Simulation summary

Compound & Space group & System & Functional & Remark & Result & experiment \\
\hline
Sr$_{2}$HfTiO$_{6}$ & Amm2 & (001) in-plane biaxial strain of +3%, no out-of-plane cell relaxation & PBEsol & - & energy difference ΔE with respect to the unstrained lattice 25.93 meV atom⁻¹; average in-plane normal stress (+ tensile, − compressive) 9.892 GPa & - \\
TaNbO$_{5}$ & I4mm & - & HSE06@PBE & - & calculated bandgap energy 3.2 eV & - \\
MoWSe4 & P-6m2 & - & rVV10 & - & mean nearest-neighbour distance 2.571 angstrom; lattice parameter a 3.354 angstrom; lattice parameter c 13.15 angstrom; avg. NN distance at the Se site (3 neighbors) 2.571 angstrom & - \\
Ba$_{2}$TiSnO$_{6}$ & P4/mmm & external pressure of 5 GPa & LDA & - & volume 13 Å³ per atom & - \\
Mn$_{2}$AuZn & P4/mmm & [110] axis strained uniaxially by +2.25% & PBE & not the ground state & mean ε$_{trans}$ -0.776 % & - \\
LaZrNO$_{2}$ & Pmma & - & RPBE & - & calculated bandgap energy 1.4 eV & LaZrNO2 (Pnma): band gap 2.8 eV \\
Al$_{3}$P$_{2}$As & I$\bar{4}$m2 & in the Ga$_{3}$P$_{2}$As lattice & MACE-MPA-0+D3(BJ) (machine-learned potential) & - & elastic modulus C$_{44}$ 58.71 GPa; Voigt-Reuss-Hill Poisson ratio ν$_{VRH}$ 0.311; longitudinal wave velocity of the polycrystalline aggregate 7.278 km/s; aggregate shear-wave velocity V$_{S}$ 3.808 km/s; Debye temperature from elastic wave velocities 459.0 K & - \\
LuRu$_{3}$C & Pm$\bar{3}$m & under biaxial strain of +2.4% in the (110) plane & r²SCAN & - & volume 14 Å³ per atom & - \\